Calculated properties

When Ga2Al2As3Sb (Cmm2) is calculated with GFN1-xTB (tight binding), the lowest optical phonon at the zone centre (negative if imaginary) is 36.29 cm⁻¹.
We ran MS-PBEl on Al2B4As5P (Cm) (remark: doubtful: it includes the strain energy of another functional's geometry) and found that its energy of mixing from AlB2As3 and AlB2P3 in the P3m1 structure is 14.56 meV/atom.
When Rh2Ir (Immm) is calculated with LDA (remark: doubtful: it includes the strain energy of another functional's geometry), the formation energy is 0.00 eV per atom.
We ran SevenNet-l3i5 (machine-learned potential) on Yb2ScInO (P4/mmm) and found that its formation energy is -1.54 eV per atom.
We ran LDA on Ga3PAs2 (Pmm2) (remark: doubtful: it includes the strain energy of another functional's geometry) and found that its formation energy is -0.35 eV per atom.
When FeB-type hafnium monosilicide (+1.5% biaxial strain in the (100) plane, other dimensions held) is calculated with r2SCAN, the lowest optical phonon at the zone centre (negative if imaginary) is 102.5 cm⁻¹.
We ran HSE06 on Pb4Cd2S3Se3 (C2/m) (+1.5% uniaxial strain along [010]) and found that its volume is 26.0 Å³ per atom.
When SrMgAu2Ge2 (P-3m1) is calculated with PET-OMAD-S (machine-learned potential) (remark: without LO-TO splitting), the highest zone-center phonon is 218 cm⁻¹.
We ran PET-OMAD-S+D3(BJ) (machine-learned potential) on LuHBr2 (P63/mmc) and found that its bulk modulus is 36 GPa.
We ran rev-vdW-DF2 on Ba2CaSbBr2Cl (P4/mmm) and found that its hole mass (harmonic mean over directions) is 0.249 m_e, its shear modulus (Hill average) is 15.71 GPa, its Young's modulus (Hill average) is 39.18 GPa, its elastic constant C11 is 60.28 GPa and its elastic constant C12 is 4.88 GPa.
We ran r2SCAN on Zr4N3 (Cmmm) and found that its phonon-limited resistivity at 300 K is 29.8 μΩ cm.
We ran rVV10 on ZrSn2S3Se3 (P3m1) (+1% biaxial strain in the (0001) plane) and found that its energy relative to the unstrained cell is 1.919 meV/atom and its mean in-plane stress, positive in tension is 1.200 GPa.
We ran r²SCAN+rVV10 on FeNi7 (Fm-3m) and found that its magnetic moment is 1.02 μB per atom.
When Zr6FeIn2 (P-62m) is calculated with r2SCAN, the formation energy is -0.24 eV per atom.
When Cu2NiSiO4 (P2/m) (-0.8% uniaxial strain along [001]) is calculated with AM05+U, the magnetic moment is 0.25 μB per atom.
We ran PBEsol on WMnNiAl (F-43m) (+1.5% shear strain between [001] and [110]) and found that its density of states within about 0.2 eV of the Fermi level is 1.155 states/eV per atom, its mean Fermi velocity is 2.515 10⁵ m/s, its energy relative to the unstrained cell is 1.053 meV/atom and its shear stress is 1.798 GPa.
We ran LDA on Al2Se5 (C2/m) (-2% uniaxial strain along [010]) and found that its volume is 23.4 Å³ per atom.
When TiMo2S4Se2 (P-3m1) is calculated with HSE06 (remark: doubtful: it includes the strain energy of another functional's geometry), the formation energy is -0.79 eV per atom.
We ran MACE-MPA-0 (machine-learned potential) on ZrHfNi2Ge4 (P4mm) (remark: without LO-TO splitting) and found that its highest zone-center phonon is 251 cm⁻¹.
When ordered InSe2.5S0.5 (P1) is calculated with HSE06+D3(BJ), the computed band gap is 1.38 eV.
When Na2LiN9 (C2/m) is calculated with optB86b-vdW, the volume is 13.2 Å³ per atom.
We ran PET-OMAD-S (machine-learned potential) on B31 nickel monosilicide (+2% biaxial strain in the (100) plane, other dimensions held) (remark: without LO-TO splitting) and found that its highest zone-center phonon is 386 cm⁻¹. In experiments on NiSi (Pnma), the highest zone-centre phonon is 398 cm⁻¹ (film, Raman scattering at room temperature).
When KNaLi2Be4P4 (C2/m) is calculated with LC-ωPBE, the shear modulus (Hill average) is 44.86 GPa, the Young's modulus (Hill average) is 107.3 GPa, the highest zone-centre vibration of the computed cell is 715.6 cm⁻¹, the energy of mixing from NaLiBe2P2 and KLiBe2P2 in the P-3m1 structure is 13.67 meV/atom, the Poisson's ratio (Hill average) is 0.196 and the longitudinal speed of sound in a polycrystal is 7.648 km/s.
When ordered MgS0.2Se0.8 (I4/mmm) is calculated with PET-OMat-S (machine-learned potential), the volume is 20.3 Å³ per atom.